{"compound": "Tc2N", "space_group": "P63/mmc", "method": "PBE", "E_f [eV/atom]": -0.14}
{"compound": "pyrochlore Lu2Zr2O7", "method": "PBEsol", "lowest optical phonon frequency at Γ (imaginary shown as negative) [1/cm]": 27.71}
{"compound": "Hf2TiSe4Te2", "space_group": "#156", "method": "r²SCAN+D3(BJ)", "average volume per atom [Å³/atom]": 25.6}
{"compound": "LiCuFBr", "space_group": "#160", "method": "PET-MAD-S 1.6 (machine-learned potential)", "remark": "without LO-TO splitting", "highest Γ-point phonon frequency [1/cm]": 347}
{"compound": "PdFe", "space_group": "Pm-3m", "method": "PBE", "remark": "not the ground state", "largest local magnetic moment (spin contribution) [μ_B]": 3.093, "measured": "PdFe (CuAuI type, P4/mmm): ordered moment 2.85 μB (for Fe)"}
{"compound": "AlBN2", "space_group": "#115", "system": "-1% biaxial strain in the (110) plane", "method": "MACE-MPA-0 (machine-learned potential)", "average volume per atom [Å³/atom]": 8.1}
{"compound": "chalcopyrite BeSiN2", "space_group": "I-42d", "system": "+2.4% uniaxial strain along [001]", "method": "r2SCAN", "calculated E_g^dir [eV]": 4.357}
{"compound": "Na2GdAgI6", "space_group": "#146", "method": "PBE+U", "E_f [eV/atom]": -1.32}
{"compound": "Li4AsH", "space_group": "#88", "system": "-2.25% uniaxial strain along [001], other dimensions held", "method": "PBEsol", "average electron effective mass [mₑ]": 0.30}
{"compound": "LuMnNi4In2", "space_group": "#166", "system": "+1.6% biaxial strain in the (0001) plane, other dimensions held", "method": "PBE", "avg. NN distance r_NN [Å]": 2.613, "d_min(Ni–first shell) [Å]": 2.540, "largest Ni–ligand distance in the first coordination shell [Å]": 3.108}
{"compound": "HfWN2", "space_group": "#187", "method": "r2SCAN", "average DOS within approximately ±0.2 eV of the Fermi level [states/eV per atom]": 0.211, "average v_F [10⁵ m/s]": 2.865}
{"compound": "BiSbTe3", "space_group": "#9", "method": "PET-OMAD-S (machine-learned potential)", "average volume per atom [Å³/atom]": 31.9}
{"compound": "Hf3Si3N8", "space_group": "#5", "method": "PBEsol", "remark": "doubtful", "harmonic mean of the directional hole effective masses [mₑ]": 1.330}
{"compound": "η-diiron carbide", "method": "SevenNet-l3i5 (machine-learned potential)", "average volume per atom [Å³/atom]": 9.5}
{"compound": "ordered Ta0.5Nb0.5MoSe4", "system": "sheet, +0.75% uniaxial strain in its plane, at right angles to a shortest lattice vector", "method": "PBE", "resulting in-plane strain in the transverse direction [%]": -0.155}
{"compound": "NaBiS2", "space_group": "I41/amd", "method": "r2SCAN", "average volume per atom [Å³/atom]": 23.3}
{"compound": "lead(II) pyrovanadate", "space_group": "#74", "method": "PBE+U", "average volume per atom [Å³/atom]": 12.9, "measured": "Pb2V2O7 (P21/c): volume 14.87 Å³/atom (diffraction)"}
{"compound": "löllingite-type ruthenium diarsenide", "method": "PBE", "remark": "without LO-TO splitting", "highest Γ-point phonon frequency [1/cm]": 293}
{"compound": "Na6SnWO8", "space_group": "#3", "system": "+1.2% biaxial strain in the (001) plane", "method": "PBEsol", "remark": "doubtful", "average electron effective mass [mₑ]": 0.83}
{"compound": "ScGe2SbTe5", "space_group": "P3m1", "method": "LAK", "calculated VBM–CBM gap [eV]": 0.31}
{"compound": "Ga5P4As", "space_group": "R3m", "system": "+0.8% uniaxial strain along [1-100]", "method": "PBEsol", "cell parameter a [Å]": 3.898, "lattice parameter c [Å]": 47.41, "density [g/cm^3]": 4.395, "avg. NN distance r_NN [Å]": 2.363, "d_min(Ga–first shell) [Å]": 2.352, "largest Ga–ligand distance in the first coordination shell [Å]": 2.444}
{"compound": "zirconium disilicide", "space_group": "#70", "method": "PBEsol", "average DOS within approximately ±0.2 eV of the Fermi level [states/eV per atom]": 0.329}
{"compound": "cubic caesium lead fluoride", "space_group": "#221", "system": "-1.5% biaxial strain in the (001) plane", "method": "HSE06@PBE", "calculated E_g^dir [eV]": 3.772}
{"compound": "PbSrZrSnO6", "space_group": "P4/mmm", "method": "optB88-vdW", "calculated E_g^dir [eV]": 2.397}